Computed values

With GW (G₀W₀@r²SCAN), we obtain for In3Sc2BN6 [P3m1, No. 156] a calculated electronic band gap of 1.27 eV.

With HSEsol, we obtain for Ti4Zr2NbTaAs4 [Amm2, No. 38] a N(E) within ~0.4 eV of EF of 0.461 states/eV per atom.

With r2SCAN, we obtain for Cs2SbF6 [Fm-3m, No. 225] a bulk elastic modulus of 15 GPa.

With WC, we obtain for BiScMg [P4/nmm, No. 129] (remark: doubtful: it includes the strain energy of another functional's geometry) an E_form of -0.44 eV per atom.

With r²SCAN+D3(BJ), we obtain for AgMg2Br5 [Cmcm, No. 63] an electron effective mass of 0.36 m_0.

With LDA, we obtain for InAg4Sc5 [P4/mmm, No. 123] a N(E) within ~0.2 eV of EF of 0.895 states/eV per atom.

With r2SCAN, we obtain for WCrMo [P-4m2, No. 115] (constrained to the TaCrW lattice) a N(E) within ~0.4 eV of EF of 1.184 states/eV per atom.

Calculations on perovskite ScYO3 (+1.5% uniaxial strain parallel to [100]) with r2SCAN yield a maximum first-shell bond length around scandium of 2.125 Å and an average transverse strain of -0.488 %.

With r²SCAN+D3(BJ), we obtain for Ga5In3Se5S3 [P3m1, No. 156] an electron effective mass of 0.16 m_0.

With PBEsol+SOC, we obtain for Li3CoC4 [Immm] a magnetic moment of 0.03 μB/atom.

Calculations on PdCo3Fe [P1, No. 1] (ordered variant in P1) with PBEsol yield an atomic volume of 11.5 Å^3/atom.

Calculations on NbF5 [P4/n] (at 6 GPa) with HSE06+D3 yield a calculated Eg (direct) of 7.066 eV.

With PBEsol, we obtain for Mn3TaZr2 [P4/mmm, No. 123] (remark: doubtful) a magnetic moment of 0.13 μB/atom.

With HSE06, we obtain for NiVSi3 [P2/m, No. 10] (remark: doubtful: the cell isn't fully relaxed) a N(E) within ~0.2 eV of EF of 0.264 states/eV per atom, a spin polarisation in the vicinity of the Fermi level of 20.25 % and a largest local magnetic moment (spin contribution) of 2.196 μB.

With BLYP, we obtain for La5CSe4 [I4, No. 79] a calculated electronic band gap of 0.00 eV.

With PBEsol, we obtain for orthorhombic perovskite ZrCaO3 an atomic volume of 12.7 Å^3/atom. Experiment gives it a volume of 12.87 Å³/atom (diffraction).